Task: estimate the DFT (LDA) result for Ti2AlC MAX phase (space group P63/mmc) (at 10 GPa).
Answer: V/N 12 Å³/atom

Q: What does PET-OMAD-S (machine-learned potential) give for ordered K0.75Li0.25I (space group Pm-3m)?
A: The E_f is -1.5 eV atom⁻¹.

Task: estimate the WC result for Rh (at 5 GPa).
Answer: density of states within about 0.2 eV of the Fermi energy 1.233 states/eV per atom and avg. Fermi velocity vF 6.348 10⁵ m/s

Q: What does DFT-PBE give for CaZn2Sb2 (space group P-3m1) (at 0.5 GPa)?
A: The computed bandgap energy is 0.0 eV.
Experimentally, CaZn2Sb2 (P-3m1) at ambient pressure has a band gap of 0.26 eV (polycrystal, thermal gap from the Seebeck maximum).

Task: estimate the PET-OMAD-S+D3(BJ) (machine-learned potential) result for β-cristobalite SiO2 (space group I-42d) (+1% uniaxial strain parallel to [001]).
Answer: E_strained − E_unstrained 0.337 meV per atom and longitudinal stress in uniaxial tension (+) or compression (−) 0.747 GPa

Q: What does DFT-r2SCAN give for tetragonal LaC2 ((001) biaxial strain, ε = -1%)?
A: The in-plane ρ0 × λ (⊥ c) is 14.14 10⁻¹⁶ Ω m² and the ρλ along the c-axis is 9.645 10⁻¹⁶ Ω m².

Task: estimate the DFT (LDA) result for PdS (space group P63/mmc).
Answer: density of states within about 0.2 eV of the Fermi energy 0.466 states/eV per atom and avg. Fermi velocity vF 4.354 10⁵ m/s

Q: What does DFT-r2SCAN give for VNbCN (space group P3m1)?
A: The E_f is -0.9 eV atom⁻¹.

Task: estimate the SCAN result for rock-salt ScSe (space group Fm-3m).
Answer: V/N 20 Å³/atom
Experimentally, it has a volume of 20.09 Å³/atom (diffraction).

Q: What does DFT (LDA) give for half-Heusler LiAlSi ((110) biaxial strain, ε = +2%)?
A: The E_strained − E_unstrained is 6.676 meV per atom and the ⟨σ∥⟩ (tension positive) is 3.079 GPa.

Q: What does HSE06@PBE give for zinc-blende BP (space group F-43m) (+0.75% uniaxial strain parallel to [111])?
A: The computed smallest direct gap is 4.193 eV.
When BP (F-43m) is measured, the smallest direct gap is 4.25 eV (film, photo- and electroreflectance).

Q: What does PET-OMAD-S+D3(BJ) (machine-learned potential) give for InAlN2 (space group R3m) (+1.5% biaxial strain in the (0001) plane)?
A: The V/N is 13 Å³/atom.

Q: What does DFT (LDA) give for vacancy-ordered double perovskite Cs2SnCl6 (space group Fm-3m) (biaxially strained by +1% in the (001) plane, cell otherwise fixed)?
A: The computed bandgap energy is 2.5 eV.
In the lab, unstrained Cs2SnCl6 (cubic vacancy-ordered double perovskite, Fm-3m) shows an optical gap of 3.97 eV (powder, UV-visible reflectance/absorption).

Q: What does SevenNet-l3i5 (machine-learned potential) give for TiIn2 (space group P4/mmm)?
A: The V/N is 25 Å³/atom.

Task: estimate the DFT-r2SCAN result for LaRuSi3 (space group I4mm).
Answer: density of states within about 0.2 eV of the Fermi energy 0.353 states/eV per atom, isotropically averaged Drude plasma energy 4.261 eV, basal-plane Drude plasma energy ħω_p 3.831 eV, Drude ħω_p (c-axis component) 5.011 eV, ρ0λ averaged over transport directions 17.00 10⁻¹⁶ Ω m² and in-plane ρ0 × λ (⊥ c) 20.80 10⁻¹⁶ Ω m²

Task: estimate the DFT-PBEsol result for NaCl-type LiH (at 20 GPa) (remark: without LO-TO splitting).
Answer: highest-frequency Γ mode without LO–TO splitting 948 1/cm
When LiH (Fm-3m) at ambient pressure is measured, the highest zone-centre phonon is 592.4 cm⁻¹.

Q: What does PET-OMAD-S (machine-learned potential) give for AlSb?
A: The bulk modulus K is 47 GPa.
Experimentally, it has a bulk modulus of 58.2 GPa (zincblende).

Task: estimate the MACE-MPA-0 (machine-learned potential) result for ZrNbSi (space group P3m1) (remark: without LO-TO splitting).
Answer: highest-frequency Γ mode without LO–TO splitting 337 1/cm

Q: What does GFN1-xTB (tight binding) give for Ti3HfCN3 (space group P4mm)?
A: The V/N is 10 Å³/atom.

Task: estimate the DFT-PBEsol result for YGaN2 (space group P-4m2).
Answer: E_f -0.9 eV atom⁻¹

Task: estimate the PET-OMat-S (machine-learned potential) result for TaNbMo2 (space group Fm-3m).
Answer: bulk modulus K 217 GPa

Q: What does DFT-r2SCAN give for rock-salt CdO (+2.4% uniaxial strain parallel to [111])?
A: The V/N is 13 Å³/atom.
In experiments on unstrained CdO (Fm-3m), the volume is 12.94 Å³/atom (diffraction).

Q: What does DFT-PBE give for NaNCO (space group R3m)?
A: The computed smallest direct gap is 4.622 eV.

Q: What does DFT-PBE give for B2NAs (space group P-4m2) (+3% uniaxial strain along [110], other dimensions held)?
A: The computed bandgap energy is 0.0 eV.

Q: What does DFT-PBE give for zinc-blende BN?
A: The VRH shear modulus G is 381.5 GPa, the VRH Young's modulus is 852.6 GPa, the elastic constant C11 is 779.4 GPa, the elastic constant C12 is 167.3 GPa and the elastic constant C44 is 442.1 GPa.
Experimentally, it has a shear modulus of 405 GPa (cubic, polycrystal, 298 K), a Young's modulus of 850 GPa (cubic, ceramic, 298 K), a C11 of 820 GPa (cubic (c-BN)), a C12 of 190 GPa (cubic (c-BN)) and a C44 of 480 GPa.

Q: What does DFT-PBEsol give for Ni2Ga3 (space group P-3m1)?
A: The elastic constant C33 is 295.8 GPa, the elastic constant C44 is 68.42 GPa, the νH is 0.282, the longitudinal sound velocity vl (polycrystalline) is 5.479 km/s, the transverse sound velocity vt of the polycrystalline aggregate is 3.021 km/s and the θD from elastic constants is 420.9 K.

Q: What does DFT-PBEsol give for GaAlSb2 (space group P-4m2)?
A: The mh* (harmonic average over directions) is 0.097 m_e, the VRH shear modulus G is 30.12 GPa, the VRH Young's modulus is 75.97 GPa, the elastic constant C11 is 98.77 GPa and the elastic constant C12 is 21.52 GPa.

Task: estimate the optB88-vdW result for Rb (space group Im-3m).
Answer: density of states within about 0.2 eV of the Fermi energy 0.797 states/eV per atom and avg. Fermi velocity vF 7.615 10⁵ m/s

Q: What does GLLB-SC give for CdTe ((001) biaxial strain, ε = -0.5%)?
A: The mh* (harmonic average over directions) is 0.198 m_e.
As measured, unstrained CdTe (zincblende, F-43m) has a hole mass of 0.75 m_e.

Task: estimate the PBE+D2 result for L12 ScAl3 (space group Pm-3m) (at 10 GPa).
Answer: density of states within about 0.2 eV of the Fermi energy 0.278 states/eV per atom and avg. Fermi velocity vF 8.120 10⁵ m/s

Task: estimate the DFT-PBEsol result for Li3Ca (space group Pm-3m).
Answer: density of states within about 0.4 eV of the Fermi energy 0.758 states/eV per atom and maximum phonon frequency at Γ (simulation cell) 277.5 1/cm

Task: estimate the r2SCAN+SOC result for BaCu2Se2 (space group I4/mmm) ((001) biaxial strain, ε = -1.5%).
Answer: average electron effective mass 0.24 m_e